Simulation summary

At the HSE06 hybrid DFT level, AgBAs₂S₅ (P2, No. 3) shows a computed least direct gap of 2.37 eV.

According to DFT (PBE), KMnI₃ (potassium manganese iodide) (Pnma, No. 62) has a computed least direct gap of 1.78 eV.

According to HSE06+D3, BaHgSiTe4 (I-4) has a computed least direct gap of 0.64 eV and a density of 6.26 g/cm³.

At the DFT (PBE) level, Be₂SiO₄ (I4̄2d, No. 122) shows a computed least direct gap of 5.91 eV. Experimentally, Be2SiO4 (R-3) has a band gap of 8.5 eV (single crystal, 300 K, estimate from VUV reflection and luminescence excitation spectra).

At the HSE06 hybrid DFT level, Cu₃NbS₄ (copper niobium sulfide) (I222, No. 23) shows a computed least direct gap of 2.43 eV.

At the HSE06 hybrid DFT level, BaCuScSe₃ (barium copper scandium selenide) (Cmcm, No. 63) shows a computed least direct gap of 1.77 eV.

According to HSEsol, glaserite-type Rb₃Lu(PO₄)₂ has a computed least direct gap of 6.76 eV, a density of 4.72 g/cm³ and an energy above competing phases of -34 meV/atom.

According to HSE06 hybrid DFT, CsGaS2-mC16 (C2/c) has a computed least direct gap of 4.31 eV.

According to r2SCAN meta-GGA, BaLaCuGaO₅ (Fmm2, No. 42) has a computed least direct gap of 1.14 eV.

According to r2SCAN+rVV10, Ag₂Cu₂O₃ (silver copper oxide) (I4₁/amd, No. 141) has a computed least direct gap of 0.88 eV. When Ag2Cu2O3 (I41/amd) is measured, the optical gap is 2.2 eV (direct, RF magnetron sputtered film).

According to HSE06 hybrid DFT, HgAl2Te4 (I-4) has a computed least direct gap of 1.92 eV.

According to HSE06 hybrid DFT, NaHgO (I4/mmm) has a computed least direct gap of 1.75 eV.

At the r2SCAN+rVV10 level, AgScSe₂ (silver scandium selenide) (P3̄m1, No. 164) shows a computed least direct gap of 1.46 eV.

At the HSE06 hybrid DFT level, NaAgHgO₂ (sodium silver mercury oxide) (I4mm, No. 107) shows a computed least direct gap of 1.49 eV.

At the HSE06 hybrid DFT level, La2SnCl2 (P-3m1) shows a computed least direct gap of 1.05 eV.

According to r2SCAN+U, Ba₂NiTeO₆ (P3̄m1, No. 164) has a computed least direct gap of 3.16 eV.

According to HSE06 hybrid DFT, Mg3Cl5F (P31m) has a computed least direct gap of 6.86 eV.

At the DFT (PBE) level, TlCa2I5 (Cc) shows a computed least direct gap of 3.60 eV.

According to HSE06 hybrid DFT, vacancy-ordered double perovskite Rb2SnCl6 (Fm-3m) has a computed least direct gap of 3.89 eV. Experimentally, Rb2SnCl6 (Fm-3m) has an optical gap of 4.42 eV (powder, diffuse reflectance).

At the HSE06 hybrid DFT level, Rb₃Pt₂Ag intermetallic (Ibam, No. 72) shows a computed least direct gap of 1.63 eV.

At the HSE06 hybrid DFT level, KLu₂F₇ (potassium lutetium fluoride) (P4/mbm, No. 127) shows a computed least direct gap of 8.45 eV.

At the r2SCAN meta-GGA level, SrRhF₇ (strontium rhodium fluoride) (P2₁, No. 4) shows a computed least direct gap of 0.33 eV.

According to HSE06 hybrid DFT, CdSiP2 (I-42d) has a computed least direct gap of 2.00 eV. As measured, it has a smallest direct gap of 2.75 eV (chalcopyrite, 300 K, A, B, C transitions unresolved, electroreflectance).

According to HSE06 hybrid DFT, Cs2Ta3I6Cl3 (C2/m) has a computed least direct gap of 1.62 eV and a computed band gap with spin-orbit coupling of 1.56 eV.